DFT results

We ran PBE on BaAsP (P6/mmm) (superlattice, 1/1 stacking) and found that its density of states within about 0.4 eV of the Fermi level is 0.454 states/eV per atom.

When an atomically thin sheet of ordered GaSe₀.₅S₀.₅ (2L, θ = 0°, S-over-hollow registry) is calculated with PBE+D3(BJ) (remark: doubtful), the ionization energy is 5.44 eV.

We ran MACE-MPA-0 (machine-learned potential) on In₂Al₂P₂BiSb (Pm) (superlattice, 1/1 stacking) and found that its volume is 28.0 Å³ per atom.

We ran PBE on ε-Ti2N (P42/mnm) and found that its volume is 12.4 Å³ per atom. Measurements on it find a volume of 12.37 Å³/atom (diffraction).

When CoNiCu₂ (P2/m) (superlattice, 1/1 stacking) is calculated with PBE, the mean distance from Co to its 12 nearest neighbours is 2.512 Å and the mean distance from Ni to its 12 nearest neighbours is 2.511 Å.

We ran PBE on CdAlGaS₄ (P2) (superlattice, 2/2 stacking) and found that its formation energy is -0.83 eV per atom.

When an atomically thin sheet of Bi₂Te₃ (parallel bilayer, Te-on-Bi stacking) is calculated with HSE06, the calculated band gap is 1.04 eV.

We ran HSE06 on an atomically thin sheet of WTe₂ (180°-twisted bilayer, Te-on-W stacking) and found that its ionization energy is 4.98 eV.

When Na2MgGeO4 (C2/m) is calculated with mBJ (remark: doubtful), the hole mass (harmonic mean over directions) is 1.721 m_e.

When Al₂Ga₂PAs₂Sb (Cm) (superlattice, 2/2 stacking) is calculated with PET-OMAD-S+D3(BJ) (machine-learned potential), the shear modulus (Hill average) is 34.48 GPa, the Young's modulus (Hill average) is 88.54 GPa, the Poisson's ratio (Hill average) is 0.284, the Vickers hardness (empirical estimate) is 5.207 GPa, the longitudinal speed of sound in a polycrystal is 5.036 km/s and the transverse speed of sound in a polycrystal is 2.767 km/s.

We ran PBEsol on ScY2GaN4 (R-3m) and found that its volume is 12.3 Å³ per atom.

When Janus SnSSe is calculated with PBEsol+D3(BJ), the shear modulus (Hill average) is 25.27 GPa, the Young's modulus (Hill average) is 64.07 GPa, the elastic constant C11 is 125.5 GPa, the elastic constant C12 is 37.01 GPa, the elastic constant C13 is 25.04 GPa and the elastic constant C33 is 44.97 GPa.